1. Hg$_3$Mg$_2$Se$_3$Te$_2$ in R3m, No. 160, -3% biaxial strain in the (0001) plane: PET-OMAD-S+D3(BJ) (machine-learned potential) volume 28 Å³/atom
2. wurtzite aluminium nitride, -0.5% uniaxial strain along [0001]: PBEsol+D3(BJ) volume 10 Å³/atom; vs lab value: unstrained AlN (P63mc): volume = 10.43 Å³/atom (diffraction)
3. Pb$_7$STe$_6$ in R$\bar{3}$m, No. 166: MACE-MPA-0 (machine-learned potential) volume 34 Å³/atom
4. AgGaSSe in R3m, No. 160: r2SCAN+D4 volume 24 Å³/atom
5. GeSi$_2$ in P$\bar{3}$m1, No. 164, at 1 GPa: MS1 volume 21 Å³/atom
6. SrAu3 in R-3m: r²SCAN volume 24 Å³/atom
7. perovskite GaO$_3$Y: HISS volume 11 Å³/atom
8. Li2TlBiBr6 in R-3: GGA-PBEsol volume 32 Å³/atom